DFT results

Formula	Symmetry	System	Method	Result	experiment
Ni3Nb7O20	P-1	-	DFT-r2SCAN	computed bandgap energy 0.00 eV	-
PoO2	Fm-3m	-	r2SCAN+rVV10	average volume per atom 13.4 Å3/atom	volume 14.93 Å³/atom (diffraction)
Cu3TiTe4	P-43m	-	r2SCAN+rVV10	ρ$_{calc}$ 6.18 g cm⁻³; energy relative to the most stable decomposition products 10 meV atom⁻¹; E$_{coh}$ 3.79 eV/atom; DOS(E$_{F}$) 0.86 per eV per atom	-
Al1 Fe1 Si1	Fdd2	elements: metals	DFT-r2SCAN	formation energy of the most stable exchange antisite pair 0.18 eV	-